| crystal | space group | functional | remark | result | lab value |
|---|---|---|---|---|---|
| FeB₂ | P6/mmm | r²SCAN | - | max. atomic moment 1.94 Bohr magnetons; magnetisation μ_0M 1.03 T | - |
| Mn₂TaVO₆ | Pc | r²SCAN | - | max. atomic moment 4.08 Bohr magnetons; magnetisation μ_0M 0.00 T; energy change from FM to the most stable non-FM ordering -46 meV per magnetic atom | - |
| U₃B₂N₂ | P6̄m2 | r²SCAN | the magnetic order is undecided | max. atomic moment 1.65 Bohr magnetons; magnetisation μ_0M 0.00 T; absolute DOS spin polarization at E_F 0.0 %; energy change from FM to the most stable non-FM ordering -3.3 meV per magnetic atom | - |
| Na3Ni3MnO8 | C2/m | r2SCAN+U | the magnetic order is undecided | max. atomic moment 2.68 Bohr magnetons; magnetisation μ_0M 0.45 T; absolute DOS spin polarization at E_F 100 %; energy change from FM to the most stable non-FM ordering 1 meV per magnetic atom | - |
| Y₂Ti₅AlGe₂ | I4/mmm | GGA-PBE | - | max. atomic moment 0.10 Bohr magnetons; magnetisation μ_0M 0.04 T; absolute DOS spin polarization at E_F 1 %; energy change from FM to the most stable non-FM ordering 4 meV per magnetic atom | - |
| AgFe₃O₆ | R3 | r2SCAN+U | - | max. atomic moment 3.91 Bohr magnetons; magnetisation μ_0M 0.33 T; energy change from FM to the most stable non-FM ordering -139 meV per magnetic atom | - |
| KCrS2 | Fd-3m | r²SCAN | - | max. atomic moment 2.95 Bohr magnetons; magnetisation μ_0M 0.43 T | KCrS2 (R-3m): ordered moment 3.04 μB (for Cr, powder neutron diffraction) |
| EuGd2O4Br | P4/mmm | GGA-PBE | - | max. atomic moment 6.73 Bohr magnetons; magnetisation μ_0M 0.00 T; energy change from FM to the most stable non-FM ordering -8 meV per magnetic atom | - |
| ilmenite NiTiO₃ | R3̄ | r²SCAN | - | max. atomic moment 1.62 Bohr magnetons; magnetisation μ_0M 0.00 T; energy change from FM to the most stable non-FM ordering -5 meV per magnetic atom | ordered moment 2.25 μB (ilmenite, for Ni), saturation moment per atom 0.446 μB (in a saturating field, 1.5 K, pulsed-field magnetisation) |
| Mg₂NiF₇ | P1̄ | r2SCAN+U | the magnetic order is undecided | max. atomic moment 2.21 Bohr magnetons; magnetisation μ_0M 0.00 T; energy change from FM to the most stable non-FM ordering 0.0 meV per magnetic atom | - |
| FeTi₂N₃ | P3̄m1 | r²SCAN | the magnetic order is undecided | max. atomic moment 3.46 Bohr magnetons; magnetisation μ_0M 0.00 T; absolute DOS spin polarization at E_F 0.0 %; energy change from FM to the most stable non-FM ordering 0.0 meV per magnetic atom | - |
| EuTa₂B₆ | Immm | r²SCAN | - | max. atomic moment 6.68 Bohr magnetons; magnetisation μ_0M 0.00 T; absolute DOS spin polarization at E_F 0.0 %; energy change from FM to the most stable non-FM ordering -8 meV per magnetic atom | - |
| Sr₂ScUO₆ | I4/m | GGA-PBE | - | max. atomic moment 0.84 Bohr magnetons; magnetisation μ_0M 0.08 T; energy change from FM to the most stable non-FM ordering 0.0 meV per magnetic atom | - |
| Li₅Fe₃Si₂O₁₀ | P1̄ | r2SCAN+U | - | max. atomic moment 3.88 Bohr magnetons; magnetisation μ_0M 0.00 T; energy change from FM to the most stable non-FM ordering -58.7 meV per magnetic atom | - |
| Cs₂CoMnS₄ | Imm2 | r²SCAN | - | max. atomic moment 3.14 Bohr magnetons; magnetisation μ_0M 0.00 T; energy change from FM to the most stable non-FM ordering -315 meV per magnetic atom | - |
| CsTlPdF₆ | F4̄3m | HSE | - | max. atomic moment 1.46 Bohr magnetons; magnetisation μ_0M 0.00 T; energy change from FM to the most stable non-FM ordering -32 meV per magnetic atom | - |